- orthorhombic ordered W0.5Mo0.5 in Cmme, +0.8% (001) biaxial strain: SevenNet-0 (machine-learned potential) V/N 16 Å3/atom
- rock-salt ClCs, +1% (001) biaxial strain: DFT (PBEsol) V/N 42 Å3/atom; vs lab value: unstrained ClCs (Fm-3m): volume 43.24 Å³/atom (diffraction)
- tetragonal Cu2GaInSe4 in I-4, +1% (001) biaxial strain: DFT (PBE) V/N 24 Å3/atom
- GeSi7 in R3, -1.5% biaxial strain in the (0001) plane: PET-OMAD-S (machine-learned potential) V/N 18 Å3/atom
- Si in Ia-3, at 3 GPa: WC V/N 17 Å3/atom; vs lab value: Si (Ia-3) at ambient pressure: volume 18.26 Å³/atom (diffraction)
- cubic As2Mg3 in Pn-3m: MACE-MPA-0 (machine-learned potential) V/N 24 Å3/atom; vs lab value: volume 22.70 Å³/atom (diffraction)
- rhombohedral BeHg4SeTe4 in R3m: revPBE+D3(BJ) V/N 31 Å3/atom
- vacancy-ordered double perovskite Cs2I6Sn: DFT (PBE) V/N 49 Å3/atom; vs lab value: volume 43.67 Å³/atom (293 K, diffraction)